Relaxed structures from a DFT study of Ca on Bi's site in SrBi2Ta2O9 (Cmc21)

They can include metastable forms and reference structures, such as a clean host or a free molecule. Learned potentials proposed many of the starting structures, and made any amorphous part.

A periodic cell (Bi15CaO72Sr8Ta16, charge -1), relaxed in r2SCAN with forces of up to 0.12 eV/Å left:
112
Lattice="0 0 -11.1166 0 11.1055 -5.5583 12.5713 -2.7764 0" pbc="T T T"
O 10.47 8.398 -15.526
O 1.695 8.38 -15.399
O 6.293 8.397 -15.117
O 12.57 3.913 -14.075
O 8.626 4.553 -14.114
O 3.948 7.3 -14.126
Ta 10.47 4.178 -14.013
Ta 2.107 6.949 -14.012
Sr 0.005 9.731 -13.983
Bi 5.059 9.585 -13.568
Bi 5.027 3.984 -13.511
Bi 7.534 6.77 -13.524
O 10.472 8.237 -12.751
O 10.441 2.687 -12.749
O 2.113 5.458 -12.749
O 1.667 2.713 -12.619
O 10.879 5.491 -12.62
O 1.708 8.265 -12.618
O 6.336 2.748 -12.346
O 6.251 5.493 -12.32
O 6.309 8.265 -12.346
O 8.607 1.016 -11.303
O 12.555 1.635 -11.303
O 3.927 3.712 -11.35
O 8.627 6.583 -11.342
O 3.952 9.342 -11.304
O 0.009 9.962 -11.31
Sr 12.56 -1.398 -11.201
Ta 10.463 1.379 -11.229
Ta 2.106 4.14 -11.235
Sr 0.007 6.929 -11.21
Ta 10.469 6.928 -11.234
Ta 2.111 9.709 -11.236
Ca 5.024 1.565 -10.758
Bi 5.045 7.142 -10.768
Bi 7.507 -1.19 -10.734
Bi 7.515 4.301 -10.741
O 2.141 0.088 -9.983
O 10.442 2.857 -9.962
O 2.127 5.622 -9.97
O 10.468 8.403 -9.965
O 10.867 0.05 -9.842
O 1.678 2.827 -9.841
O 10.887 5.601 -9.848
O 1.7 8.375 -9.847
O 6.262 5.66 -9.564
O 6.305 8.433 -9.558
O 6.238 0.025 -9.488
O 6.394 2.907 -9.455
O 8.628 -1.041 -8.551
O 3.946 1.786 -8.555
O 3.949 7.316 -8.55
Ta 10.471 -1.38 -8.454
O 0.001 1.137 -8.529
Ta 2.124 1.408 -8.459
Ta 10.478 4.183 -8.45
O 8.647 4.593 -8.526
O 0.004 6.683 -8.535
Ta 2.107 6.951 -8.457
Sr 12.57 1.389 -8.425
Sr 0.006 9.727 -8.436
Bi 7.479 1.239 -8.031
Bi 5.065 3.972 -8.031
Bi 7.543 6.765 -7.985
Bi 5.033 9.556 -7.969
O 2.13 -0.095 -7.202
O 10.453 2.691 -7.188
O 2.111 5.461 -7.192
O 10.461 8.234 -7.193
O 10.866 -0.061 -7.06
O 1.698 2.713 -7.059
O 10.907 5.493 -7.058
O 1.696 8.264 -7.063
O 6.242 -0.066 -6.753
O 6.285 2.676 -6.753
O 6.283 5.452 -6.788
O 6.292 8.233 -6.78
O 8.634 6.545 -5.782
O 3.946 9.321 -5.771
Sr 12.569 -1.397 -5.654
O 8.618 1.009 -5.741
Ta 10.457 1.374 -5.675
O 12.566 1.623 -5.745
O 3.945 3.777 -5.742
Ta 2.108 4.149 -5.676
Ta 10.474 6.925 -5.678
Ta 2.1 9.704 -5.675
O 0.012 9.966 -5.747
Sr 0.006 6.919 -5.646
Bi 7.536 -1.179 -5.19
Bi 5.024 1.567 -5.2
Bi 7.531 4.329 -5.2
Bi 5.032 7.1 -5.201
O 2.114 0.084 -4.41
O 10.462 2.853 -4.404
O 2.101 5.631 -4.41
O 10.873 0.043 -4.284
O 1.691 2.823 -4.283
O 10.885 5.599 -4.287
O 6.252 0.096 -3.981
O 6.297 2.858 -3.997
O 6.275 5.638 -4.006
O 12.57 -1.641 -2.961
O 8.616 -1.035 -2.997
O 3.942 1.777 -2.957
Ta 10.458 -1.376 -2.896
Ta 2.094 1.404 -2.894
Sr 12.562 1.396 -2.874
Bi 7.502 1.25 -2.381
O 2.126 -0.095 -1.64
O 10.857 -0.061 -1.5
O 6.221 -0.067 -1.201

A periodic cell (Bi15CaO72Sr8Ta16, charge +1), relaxed in r2SCAN with forces of up to 0.20 eV/Å left:
112
Lattice="0 0 -11.1166 0 11.1055 -5.5583 12.5713 -2.7764 0" pbc="T T T"
O 10.321 8.44 -15.517
O 1.695 8.379 -15.415
O 6.298 8.376 -15.09
O 12.551 3.898 -14.118
O 8.61 4.564 -14.107
O 3.943 7.295 -14.103
Ta 10.47 4.184 -14.027
Ta 2.083 6.939 -14.027
Sr 0.003 9.733 -14.009
Bi 5.053 3.968 -13.453
Bi 7.545 6.742 -13.516
Bi 4.952 9.436 -13.526
O 10.433 2.702 -12.768
O 10.352 8.291 -12.759
O 2.107 5.469 -12.747
O 10.869 5.517 -12.654
O 1.68 8.279 -12.651
O 1.676 2.735 -12.641
O 6.359 2.733 -12.284
O 6.284 5.468 -12.299
O 6.292 8.213 -12.305
O 8.616 0.986 -11.337
O 12.553 1.647 -11.313
O 3.936 3.706 -11.32
O 8.627 6.509 -11.306
Ta 10.474 6.954 -11.256
O 12.553 7.221 -11.349
O 3.926 9.297 -11.347
Ta 2.095 9.717 -11.257
Sr 12.556 -1.374 -11.238
Ta 10.469 1.397 -11.242
Ta 2.11 4.146 -11.241
Sr 0.004 6.941 -11.238
Bi 7.492 -1.229 -10.76
Ca 5.05 1.554 -10.743
Bi 7.636 4.331 -10.732
Bi 5.036 7.03 -10.745
O 2.118 0.096 -9.977
O 10.411 2.879 -9.984
O 2.14 5.622 -9.965
O 10.44 8.41 -9.97
O 10.891 0.062 -9.879
O 1.661 2.821 -9.857
O 10.908 5.626 -9.883
O 1.695 8.395 -9.866
O 6.269 5.546 -9.555
O 6.284 8.356 -9.548
O 6.222 -0.009 -9.444
O 6.664 2.705 -9.294
O 3.957 1.774 -8.576
O 0.014 6.727 -8.604
O 12.504 -1.643 -8.541
Ta 10.509 -1.332 -8.466
O 8.636 -0.669 -8.505
Ta 2.143 1.425 -8.478
Sr 0.017 4.207 -8.472
Ta 10.52 4.228 -8.475
O 8.676 4.642 -8.542
Ta 2.09 6.977 -8.473
Sr 12.568 6.994 -8.457
O 3.948 7.313 -8.527
Bi 5.122 3.925 -7.973
Bi 7.321 1.073 -7.941
Bi 7.577 6.707 -7.936
Bi 5.001 9.497 -7.911
O 2.111 -0.064 -7.208
O 10.584 2.755 -7.215
O 2.028 5.498 -7.185
O 10.485 8.267 -7.188
O 10.927 -0.026 -7.084
O 1.676 2.742 -7.088
O 10.92 5.542 -7.084
O 1.669 8.302 -7.083
O 6.29 5.403 -6.759
O 6.166 -0.166 -6.699
O 6.292 2.562 -6.712
O 6.308 8.221 -6.734
O 8.604 1.158 -6.181
O 3.967 3.829 -5.839
O 8.629 6.523 -5.816
O 3.928 9.343 -5.783
Sr 12.57 -1.369 -5.657
Ta 10.502 1.418 -5.738
O 12.521 1.619 -5.683
Ta 2.135 4.16 -5.707
Sr 0 6.936 -5.674
Ta 10.471 6.95 -5.674
O 12.546 7.218 -5.687
Ta 2.08 9.712 -5.677
Bi 5.05 7.052 -5.182
Bi 7.476 -1.329 -5.119
Bi 4.996 1.495 -5.07
Bi 7.571 4.297 -5.124
O 2.118 0.082 -4.415
O 10.361 2.869 -4.444
O 2.116 5.629 -4.421
O 10.683 0.072 -4.334
O 1.745 2.835 -4.315
O 10.861 5.611 -4.302
O 6.257 0.052 -3.96
O 6.295 2.838 -3.965
O 6.287 5.626 -3.982
O 12.55 -1.567 -3.033
Ta 10.418 -1.364 -2.902
O 8.558 -1.104 -2.939
Ta 2.081 1.412 -2.903
Sr 12.552 1.374 -2.902
O 3.949 1.736 -2.935
Bi 7.515 1.223 -2.301
O 2.05 -0.068 -1.636
O 10.849 -0.035 -1.542
O 6.208 -0.093 -1.138

A periodic cell (Bi15CaO72Sr8Ta16, atomic moments summing to 0.9 μB), relaxed in r2SCAN with forces of up to 0.11 eV/Å left:
112
Lattice="0 0 -11.1166 0 11.1055 -5.5583 12.5713 -2.7764 0" pbc="T T T"
O 10.389 8.417 -15.522
O 1.693 8.376 -15.407
O 6.295 8.383 -15.106
O 12.554 3.905 -14.099
O 8.613 4.56 -14.11
O 3.943 7.299 -14.111
Ta 10.465 4.18 -14.016
Ta 2.095 6.943 -14.018
Sr 0.002 9.728 -13.995
Bi 5.006 9.513 -13.552
Bi 5.037 3.972 -13.488
Bi 7.539 6.752 -13.52
O 10.436 2.691 -12.759
O 10.419 8.257 -12.758
O 2.102 5.467 -12.742
O 1.667 2.726 -12.631
O 10.871 5.501 -12.634
O 1.688 8.273 -12.636
O 6.344 2.738 -12.322
O 6.26 5.482 -12.312
O 6.302 8.246 -12.326
O 8.604 1.001 -11.321
O 12.549 1.64 -11.301
O 3.928 3.706 -11.34
O 8.622 6.559 -11.331
O 12.565 7.202 -11.325
O 3.937 9.323 -11.335
Sr 12.557 -1.388 -11.222
Ta 10.461 1.386 -11.234
Ta 2.106 4.142 -11.238
Sr 0.002 6.934 -11.224
Ta 10.466 6.939 -11.243
Ta 2.102 9.712 -11.248
Ca 5.027 1.557 -10.756
Bi 5.04 7.088 -10.762
Bi 7.496 -1.209 -10.749
Bi 7.563 4.306 -10.736
O 2.13 0.087 -9.976
O 10.417 2.866 -9.972
O 2.136 5.618 -9.963
O 10.452 8.406 -9.967
O 10.871 0.054 -9.859
O 1.666 2.821 -9.851
O 10.891 5.612 -9.864
O 1.695 8.381 -9.857
O 6.261 5.614 -9.562
O 6.287 8.404 -9.56
O 6.226 0.004 -9.472
O 6.476 2.848 -9.403
O 3.948 1.784 -8.564
O 0.003 6.702 -8.573
O 12.541 -1.643 -8.538
Ta 10.495 -1.362 -8.458
O 8.631 -0.879 -8.508
Ta 2.132 1.416 -8.468
Ta 10.493 4.203 -8.464
O 8.654 4.615 -8.53
Ta 2.096 6.963 -8.466
O 3.945 7.318 -8.536
Sr 0.005 4.185 -8.448
Sr 0 9.752 -8.449
Bi 7.423 1.142 -7.975
Bi 5.087 3.956 -8.006
Bi 7.561 6.735 -7.959
Bi 5.018 9.524 -7.941
O 2.115 -0.077 -7.201
O 10.51 2.717 -7.204
O 2.061 5.484 -7.183
O 10.478 8.247 -7.192
O 10.898 -0.046 -7.073
O 1.684 2.73 -7.074
O 10.915 5.513 -7.072
O 1.674 8.286 -7.075
O 6.284 5.427 -6.777
O 6.298 8.225 -6.759
O 6.196 -0.113 -6.73
O 6.29 2.629 -6.737
O 8.606 1.061 -5.956
O 3.955 3.808 -5.789
O 8.63 6.535 -5.814
O 3.935 9.332 -5.783
Sr -0.001 1.391 -5.651
Ta 10.482 1.395 -5.705
O 12.543 1.619 -5.71
Ta 2.122 4.153 -5.691
Sr 0.003 6.924 -5.659
Ta 10.472 6.933 -5.677
O 12.56 7.202 -5.709
Ta 2.09 9.705 -5.677
Bi 7.495 -1.261 -5.169
Bi 7.547 4.306 -5.168
Bi 5.045 7.069 -5.196
Bi 5.019 1.527 -5.145
O 2.114 0.077 -4.407
O 10.405 2.858 -4.422
O 2.106 5.627 -4.411
O 10.776 0.058 -4.306
O 1.72 2.827 -4.299
O 10.866 5.602 -4.295
O 6.258 0.079 -3.979
O 6.296 2.847 -3.985
O 6.281 5.628 -3.999
O 12.558 -1.6 -3.001
O 8.584 -1.069 -2.964
Ta 10.434 -1.372 -2.896
Ta 2.088 1.407 -2.898
Sr 12.555 1.382 -2.888
O 3.945 1.755 -2.945
Bi 7.509 1.231 -2.344
O 2.08 -0.078 -1.631
O 10.852 -0.05 -1.518
O 6.215 -0.083 -1.175

A periodic cell (Bi15CaO72Sr8Ta16, charge +1), relaxed in r2SCAN with forces of up to 0.12 eV/Å left:
112
Lattice="0 0 -11.1166 0 11.1055 -5.5583 12.5713 -2.7764 0" pbc="T T T"
O 10.455 8.421 -15.556
O 1.69 8.394 -15.394
O 6.402 8.392 -15.103
O 8.622 4.538 -14.051
O 0.002 6.711 -14.086
O 3.953 7.366 -14.088
Ta 10.475 4.191 -13.986
Ta 2.09 6.965 -14.007
Sr 12.569 6.963 -13.979
Bi 5.04 4.038 -13.513
Bi 7.574 6.751 -13.469
Bi 4.976 9.487 -13.411
O 10.478 2.685 -12.764
O 2.102 5.474 -12.75
O 10.431 8.231 -12.767
O 1.693 2.717 -12.608
O 10.883 5.507 -12.604
O 1.687 8.27 -12.618
O 6.338 2.787 -12.315
O 6.254 5.503 -12.262
O 6.287 8.212 -12.3
O 8.648 0.969 -11.436
O 3.945 9.347 -11.42
O 12.567 1.643 -11.292
O 3.932 3.806 -11.345
O 8.614 6.594 -11.294
O 0.024 9.976 -11.294
Sr 0.004 1.386 -11.19
Ta 10.471 1.373 -11.231
Ta 2.091 4.172 -11.228
Sr 0.002 6.94 -11.201
Ta 10.448 6.938 -11.22
Ta 2.069 9.722 -11.231
Bi 7.828 -1.611 -10.768
O 6.203 -0.147 -10.832
Ca 4.841 1.721 -10.78
Bi 5.056 7.026 -10.777
Bi 7.511 4.212 -10.705
O 2.142 0.103 -9.993
O 10.401 2.872 -9.984
O 2.123 5.642 -9.956
O 10.475 8.43 -9.98
O 10.869 0.068 -9.84
O 1.713 2.829 -9.838
O 10.877 5.616 -9.837
O 1.732 8.392 -9.836
O 6.244 5.595 -9.525
O 6.28 8.365 -9.547
O 6.378 2.85 -9.418
O 8.594 -1.054 -8.725
O 12.527 -1.618 -8.525
Ta 10.484 -1.377 -8.452
O 3.968 1.728 -8.535
O 12.564 3.907 -8.54
Ta 10.469 4.177 -8.459
O 8.628 4.581 -8.495
O 3.942 7.334 -8.465
Ta 2.146 1.412 -8.448
Sr 0.002 4.158 -8.423
Ta 2.08 6.948 -8.434
Sr 12.568 6.955 -8.434
Bi 5.109 3.973 -8
Bi 7.569 6.73 -7.982
Bi 4.931 9.398 -7.968
Bi 7.625 1.322 -7.765
O 2.091 -0.097 -7.218
O 10.43 2.674 -7.216
O 2.097 5.462 -7.176
O 10.48 8.23 -7.211
O 10.787 -0.069 -7.056
O 1.71 2.72 -7.055
O 1.648 8.272 -7.066
O 10.885 5.482 -7.049
O 6.282 -0.08 -6.839
O 6.323 8.251 -6.765
O 6.359 2.728 -6.67
O 6.29 5.472 -6.75
O 8.597 1.089 -5.78
O 12.529 1.622 -5.762
O 8.62 6.646 -5.772
O 3.906 9.233 -5.822
Sr 12.563 -1.381 -5.654
Ta 10.506 1.407 -5.653
O 3.96 3.765 -5.686
Ta 2.138 4.146 -5.664
Ta 10.495 6.916 -5.681
Ta 2.085 9.705 -5.674
O 0.004 9.97 -5.74
Sr 0.007 6.929 -5.633
Bi 7.544 4.342 -5.155
Bi 5.07 7.112 -5.165
Bi 7.509 -1.214 -5.061
Bi 5.006 1.579 -5.086
O 2.163 0.097 -4.423
O 10.453 2.885 -4.413
O 2.101 5.638 -4.406
O 10.842 0.068 -4.278
O 1.666 2.837 -4.287
O 10.86 5.614 -4.276
O 6.318 2.879 -3.95
O 6.237 0.083 -3.895
O 6.284 5.633 -3.942
O 8.616 -1.042 -2.974
O 0.016 1.139 -2.99
O 3.936 1.827 -2.989
Ta 10.472 -1.372 -2.884
Ta 2.081 1.412 -2.892
Sr 0.004 4.185 -2.858
Bi 7.551 1.334 -2.323
O 2.138 -0.088 -1.644
O 10.911 -0.071 -1.504
O 6.068 0.021 -1.176

A periodic cell (Bi15CaO72Sr8Ta16, charge +1), relaxed in r2SCAN with forces of up to 0.34 eV/Å left:
112
Lattice="0 0 -11.1166 0 11.1055 -5.5583 12.5713 -2.7764 0" pbc="T T T"
O 10.434 8.419 -15.51
O 1.735 8.414 -15.374
O 6.278 8.381 -15.073
O 12.554 3.945 -14.075
O 8.621 4.58 -14.144
O 3.956 7.286 -14.06
Ta 10.471 4.187 -14.005
Ta 2.108 6.967 -13.984
Sr 0.001 9.726 -13.966
Bi 7.521 6.822 -13.581
Bi 4.969 4.036 -13.455
Bi 5.029 9.553 -13.534
O 10.423 2.688 -12.753
O 2.082 5.46 -12.764
O 10.509 8.256 -12.747
O 1.63 2.706 -12.619
O 10.834 5.496 -12.6
O 1.704 8.278 -12.597
O 6.31 2.667 -12.288
O 6.311 5.481 -12.329
O 6.307 8.25 -12.312
O 3.876 3.695 -11.45
O 8.645 0.923 -11.358
O 12.55 1.654 -11.302
O 8.618 6.689 -11.322
O 3.967 9.327 -11.268
O 0 9.961 -11.28
Sr 12.566 -1.397 -11.185
Ta 10.476 1.386 -11.224
Ta 2.077 4.149 -11.234
Sr 12.568 4.179 -11.195
Ta 10.503 6.97 -11.222
Ta 2.137 9.72 -11.223
Ca 4.695 1.235 -10.809
O 6.331 2.813 -10.807
Bi 7.761 4.572 -10.793
Bi 7.473 -1.19 -10.721
Bi 5.052 7.075 -10.742
O 2.23 0.155 -10.025
O 10.442 2.86 -9.96
O 2.132 5.647 -9.982
O 10.454 8.435 -9.957
O 10.874 0.057 -9.833
O 1.68 2.851 -9.83
O 10.832 5.614 -9.841
O 1.713 8.401 -9.825
O 6.327 5.605 -9.555
O 6.2 0.016 -9.468
O 6.322 8.367 -9.53
O 3.957 1.833 -8.574
O 0.023 1.133 -8.542
O 12.569 3.947 -8.534
O 8.613 4.528 -8.538
Ta 2.11 6.962 -8.462
O 3.969 7.282 -8.539
Ta 10.5 -1.359 -8.445
O 8.638 -0.977 -8.442
Ta 2.132 1.425 -8.443
Sr 0.001 4.192 -8.434
Ta 10.476 4.181 -8.434
Sr 0.004 9.722 -8.417
Bi 5.016 9.507 -7.965
Bi 7.563 1.093 -7.937
Bi 7.517 6.744 -7.926
Bi 4.913 4.001 -7.773
O 2.146 -0.1 -7.213
O 10.483 2.695 -7.186
O 2.105 5.457 -7.215
O 10.472 8.244 -7.178
O 10.923 -0.045 -7.055
O 10.873 5.507 -7.051
O 1.706 2.723 -7.047
O 1.729 8.269 -7.046
O 6.269 2.655 -6.822
O 6.274 -0.125 -6.71
O 6.215 5.479 -6.716
O 6.281 8.223 -6.743
O 8.623 0.992 -5.841
O 3.944 3.857 -5.816
O 3.971 9.417 -5.775
Ta 10.464 1.378 -5.674
Ta 2.039 4.186 -5.66
O 0.011 4.428 -5.733
O 8.619 6.531 -5.732
Ta 10.458 6.935 -5.654
Ta 2.103 9.714 -5.664
O 0.02 9.969 -5.708
Sr 0.012 1.38 -5.643
Sr 12.57 4.188 -5.632
Bi 7.535 -1.311 -5.194
Bi 5.019 7.089 -5.178
Bi 5.072 1.513 -5.107
Bi 7.545 4.328 -5.116
O 2.129 0.114 -4.425
O 10.442 2.858 -4.41
O 2.105 5.67 -4.419
O 10.861 0.067 -4.28
O 1.723 2.858 -4.275
O 10.884 5.615 -4.276
O 6.287 0.031 -3.979
O 6.257 5.655 -3.985
O 6.304 2.845 -3.91
O 12.565 -1.636 -2.997
Ta 10.498 -1.371 -2.872
O 8.629 -0.994 -2.941
Ta 2.09 1.411 -2.884
Sr 12.558 1.418 -2.857
O 3.947 1.781 -2.926
Bi 7.617 1.054 -2.377
O 2.107 -0.087 -1.648
O 10.905 -0.052 -1.501
O 6.229 -0.121 -1.204

A periodic cell (Bi35CaO162Sr18Ta36, charge -1), relaxed in r2SCAN:
252
Lattice="12.5713 8.3291 0 12.5713 -8.3291 0 0 0 -16.6749" pbc="T T T"
Bi 7.501 -1.18 -16.292
Bi 17.606 -1.213 -16.313
Ca 5.01 1.562 -16.321
Bi 20.117 1.568 -16.307
Bi 7.514 4.285 -16.293
Bi 17.593 4.335 -16.311
O 10.465 -2.696 -15.523
O 14.706 -2.702 -15.525
O 2.148 0.102 -15.539
O 23.03 0.081 -15.522
O 10.448 2.862 -15.517
O 14.672 2.86 -15.526
O 10.874 -5.495 -15.402
O 14.255 -5.494 -15.394
O 10.87 0.058 -15.399
O 14.266 0.055 -15.403
O 10.885 5.611 -15.403
O 14.27 5.617 -15.396
O 6.296 -2.703 -15.115
O 18.83 -2.681 -15.116
O 18.872 0.095 -15.115
O 18.839 2.867 -15.116
O 6.229 0.028 -15.039
O 6.393 2.9 -15.004
O 12.569 -7.187 -14.086
O 12.577 -1.634 -14.091
O 8.622 -1.031 -14.114
O 16.517 -0.993 -14.106
O 3.951 1.788 -14.105
O 21.199 1.776 -14.121
O 12.573 3.923 -14.085
O 16.521 4.528 -14.134
O 8.639 4.591 -14.091
Ta 10.479 -6.925 -14.012
Ta 14.701 -6.914 -14.014
Sr 12.572 -4.153 -13.985
Ta 10.463 -1.371 -14.013
Ta 14.672 -1.377 -14.013
Sr 12.567 1.401 -13.986
Ta 10.475 4.187 -14.009
Ta 14.676 4.183 -14.011
Sr 12.578 6.96 -13.983
Bi 17.629 -4.36 -13.584
Bi 5.06 -1.514 -13.568
Bi 7.477 1.247 -13.594
Bi 7.534 -4.327 -13.538
Bi 20.115 -1.571 -13.537
Bi 17.6 1.213 -13.533
O 10.462 -2.854 -12.743
O 14.687 -2.854 -12.739
O 2.122 -0.079 -12.749
O 23.024 -0.078 -12.742
O 10.454 2.703 -12.739
O 14.687 2.697 -12.746
O 10.874 -5.604 -12.62
O 14.269 -5.603 -12.619
O 10.871 -0.052 -12.62
O 14.265 -0.055 -12.623
O 10.894 5.503 -12.619
O 14.28 5.501 -12.618
O 18.846 -2.874 -12.342
O 6.31 -2.841 -12.346
O 6.243 -0.064 -12.312
O 18.872 -0.087 -12.333
O 6.287 2.68 -12.305
O 18.836 2.699 -12.339
O 16.518 -4.555 -11.288
O 8.622 -4.546 -11.336
O 12.565 -3.919 -11.298
O 3.952 -1.766 -11.292
O 21.2 -1.779 -11.34
O 8.618 1.007 -11.292
O 16.516 1.001 -11.337
O 12.575 1.636 -11.304
O 12.573 7.194 -11.3
Sr 12.574 -6.945 -11.213
Ta 10.472 -4.171 -11.233
Ta 14.683 -4.177 -11.233
Ta 2.112 -1.392 -11.234
Sr 12.571 -1.396 -11.211
Ta 10.454 1.377 -11.236
Ta 14.667 1.379 -11.235
Sr 12.574 4.156 -11.208
Ta 10.473 6.931 -11.234
Bi 7.536 -1.179 -10.767
Bi 17.604 -1.21 -10.761
Bi 5.02 1.571 -10.757
Bi 20.104 1.58 -10.755
Bi 7.529 4.334 -10.764
Bi 17.603 4.374 -10.765
O 10.449 -2.693 -9.961
O 14.679 -2.692 -9.963
O 2.114 0.088 -9.962
O 23.024 0.08 -9.962
O 10.461 2.857 -9.961
O 14.689 2.859 -9.965
O 10.87 -5.498 -9.843
O 14.257 -5.496 -9.838
O 10.883 0.056 -9.843
O 14.267 0.057 -9.841
O 10.876 5.608 -9.841
O 14.261 5.611 -9.843
O 6.305 -2.67 -9.557
O 18.842 -2.683 -9.561
O 18.869 0.096 -9.557
O 18.835 2.881 -9.557
O 6.265 0.102 -9.543
O 6.295 2.87 -9.546
O 8.623 -0.989 -8.551
O 16.518 -1 -8.556
O 21.19 1.779 -8.557
O 8.622 4.554 -8.551
O 16.518 4.561 -8.559
O 12.565 -7.184 -8.523
Ta 10.467 -6.923 -8.456
Ta 14.667 -6.919 -8.453
O 12.57 -1.63 -8.524
Ta 10.467 -1.365 -8.457
Ta 14.67 -1.371 -8.457
O 3.942 1.784 -8.53
O 12.572 3.923 -8.524
Ta 10.469 4.181 -8.457
Ta 14.673 4.185 -8.458
Sr 12.566 -4.148 -8.435
Sr 12.569 1.404 -8.435
Sr 12.57 6.955 -8.434
Bi 7.533 -4.331 -7.976
Bi 17.595 -4.338 -7.977
Bi 5.034 -1.553 -7.976
Bi 20.108 -1.567 -7.973
Bi 7.535 1.221 -7.974
Bi 17.602 1.213 -7.972
O 10.454 -2.85 -7.185
O 14.685 -2.853 -7.185
O 2.109 -0.077 -7.185
O 23.023 -0.076 -7.184
O 10.455 2.701 -7.182
O 14.687 2.7 -7.187
O 10.871 -5.603 -7.064
O 14.256 -5.602 -7.06
O 14.264 -0.052 -7.063
O 10.875 -0.05 -7.061
O 10.876 5.502 -7.064
O 14.266 5.501 -7.062
O 6.298 -2.861 -6.778
O 18.839 -2.868 -6.775
O 6.265 -0.079 -6.768
O 18.87 -0.091 -6.773
O 6.292 2.688 -6.774
O 18.841 2.689 -6.776
O 8.621 -4.545 -5.776
O 16.515 -4.547 -5.78
O 3.946 -1.77 -5.776
O 21.193 -1.773 -5.783
O 8.62 1.009 -5.773
O 16.517 1.006 -5.777
Sr 12.567 -6.947 -5.654
Ta 10.469 -4.17 -5.677
Ta 14.669 -4.171 -5.677
O 12.569 -3.915 -5.747
Sr 12.568 -1.393 -5.651
Ta 10.467 1.38 -5.674
Ta 14.669 1.38 -5.676
O 12.568 1.636 -5.747
Sr 12.569 4.158 -5.654
Ta 10.468 6.931 -5.676
Ta 14.669 6.934 -5.677
O 12.569 7.189 -5.747
Bi 7.537 -1.196 -5.175
Bi 17.603 -1.209 -5.183
Bi 5.028 1.568 -5.194
Bi 20.111 1.575 -5.186
Bi 7.533 4.342 -5.186
Bi 17.599 4.353 -5.189
O 10.459 -2.694 -4.405
O 14.683 -2.692 -4.405
O 2.117 0.083 -4.406
O 23.021 0.08 -4.406
O 10.454 2.858 -4.402
O 14.68 2.859 -4.408
O 10.875 -5.495 -4.287
O 14.269 -5.495 -4.283
O 10.869 0.057 -4.282
O 14.264 0.058 -4.283
O 10.873 5.609 -4.284
O 14.264 5.61 -4.284
O 6.294 -2.675 -3.993
O 18.843 -2.678 -3.992
O 6.257 0.098 -3.983
O 18.867 0.104 -3.992
O 6.294 2.866 -4
O 18.843 2.881 -3.994
O 12.571 -7.188 -2.979
O 12.57 -1.628 -2.965
O 8.613 -1.026 -3.002
O 16.515 -0.992 -2.995
O 3.948 1.775 -2.971
O 21.195 1.78 -2.999
O 12.565 3.922 -2.968
O 16.516 4.543 -3.003
O 8.62 4.557 -2.997
Ta 10.472 -6.923 -2.896
Ta 14.67 -6.921 -2.897
Sr 12.569 -4.148 -2.873
Ta 10.457 -1.37 -2.894
Ta 14.668 -1.373 -2.893
Sr 12.564 1.4 -2.872
Ta 10.467 4.182 -2.894
Ta 14.669 4.182 -2.897
Sr 12.57 6.954 -2.873
Bi 7.537 -4.32 -2.405
Bi 17.599 -4.342 -2.382
Bi 20.107 -1.563 -2.39
Bi 5.03 -1.538 -2.404
Bi 17.599 1.227 -2.41
Bi 7.495 1.255 -2.368
O 10.456 -2.855 -1.629
O 14.692 -2.856 -1.624
O 2.126 -0.076 -1.629
O 23.038 -0.074 -1.628
O 10.444 2.7 -1.623
O 14.676 2.698 -1.63
O 10.878 -5.605 -1.507
O 14.247 -5.608 -1.507
O 14.261 -0.053 -1.503
O 10.855 -0.05 -1.499
O 10.875 5.502 -1.504
O 14.27 5.502 -1.504
O 6.293 -2.856 -1.217
O 18.817 -2.836 -1.19
O 6.21 -0.056 -1.194
O 18.868 -0.075 -1.213
O 6.335 2.75 -1.223
O 18.842 2.696 -1.216
O 16.502 -4.621 -0.236
O 8.625 -4.545 -0.222
O 12.57 -3.917 -0.193
O 3.95 -1.765 -0.212
O 21.194 -1.742 -0.227
O 8.602 1.026 -0.182
O 16.514 1.022 -0.224
O 12.56 1.636 -0.191
O 12.582 7.196 -0.191
Sr 12.568 -6.945 -0.087
Ta 10.476 -4.171 -0.116
Ta 14.68 -4.185 -0.117
Sr 12.568 -1.397 -0.093
Ta 10.458 1.381 -0.111
Ta 14.665 1.38 -0.116
Sr 12.57 4.159 -0.092
Ta 10.466 6.933 -0.116
Ta 14.67 6.936 -0.115
